Simulation summary

Within DD-PBE0, ZnSiN₂ (P3m1) is found to have a calculated smallest direct gap of 2.124 eV.
Within TPSS, Pb3ZnSTe3 (R3m) is found to have a calculated smallest direct gap of 1.236 eV.
Within HSE03, chalcopyrite CuBS₂ is found to have a calculated smallest direct gap of 2.561 eV. Measurements on CuBS2 (I-42d) find a band gap of 3.61 eV (powder, UV-Vis diffuse reflectance).
Within hybrid DFT (HSE06), NaLiSc2Te4 (I-4) is found to have a calculated smallest direct gap of 2.997 eV.
SiGeS4 (I41/a) was studied in rVV10, where its calculated smallest direct gap equals 1.105 eV.
AlN (P42/mnm) was studied in RS-DDH, where its calculated smallest direct gap equals 5.785 eV. Measurements on AlN (F-43m) find a smallest direct gap of 5.93 eV (film, spectroscopic ellipsometry).
Within r²SCAN0, MgGa₂Se₄ (Fd3̄m) (lattice fixed to that of MgSc₂Se₄) is found to have a calculated smallest direct gap of 2.231 eV. In the lab, unstrained MgGa2Se4 (defect chalcopyrite-like, tetragonal, I-4) shows a band gap of 2.96 eV (powder, 300 K, UV-Vis-NIR diffuse reflectance).
Within BLYP, Ba₄SrAu₂S₇O (Cm) (+3% (100) biaxial strain, out-of-plane dimension fixed) is found to have a calculated smallest direct gap of 0.434 eV.